Computed values

r2SCAN gives zinc-blende CdSe in F-43m a mean atomic volume of 28.8 Å^3/atom. In the lab, CdSe (P63mc) shows a volume of 28.05 Å³/atom (diffraction).
r²SCAN+D3(BJ) gives In$_{2}$Ga$_{4}$SeS$_{5}$ in #8 a mean atomic volume of 23.7 Å^3/atom.
LDA gives ordered Si$_{0.5}$Ge$_{0.5}$ in #187 a mean atomic volume of 20.6 Å^3/atom.
PBEsol predicts that ordered Sn$_{0.75}$Si$_{0.25}$ in #42 has a mean atomic volume of 34.1 Å^3/atom.
PET-MAD-S 1.6 (machine-learned potential) gives Hf2NbTa2C5 in Imm2 a mean atomic volume of 11.6 Å^3/atom.
r²SCAN+D3(BJ) gives Hf$_{2}$ZrTiO$_{8}$ in #21 a mean atomic volume of 13.4 Å^3/atom.
PET-OMat-S (machine-learned potential) predicts that CoPd$_{2}$Ni$_{2}$ in #107 has a mean atomic volume of 12.7 Å^3/atom.
PBEsol predicts that Bi$_{2}$GaSbTe$_{6}$ in #8 has a mean atomic volume of 30.8 Å^3/atom.
PBEsol gives zinc-blende ZnSe in #216 a mean atomic volume of 22.4 Å^3/atom. Experimentally, it has a volume of 22.76 Å³/atom (diffraction).
PBE gives Na$_{2}$PNbS$_{6}$ in #146 a mean atomic volume of 26.0 Å^3/atom.
r2SCAN gives yttrium monoaluminate (YAlO$_{3}$) in #167 a mean atomic volume of 10.1 Å^3/atom. Experimentally, YAlO3 (P63/mmc) has a volume of 12.34 Å³/atom (diffraction).
PET-OMAD-S (machine-learned potential) predicts that CsCl-type HfRu has a mean atomic volume of 16.5 Å^3/atom. When HfRu (Pm-3m) is measured, the volume is 16.90 Å³/atom (diffraction).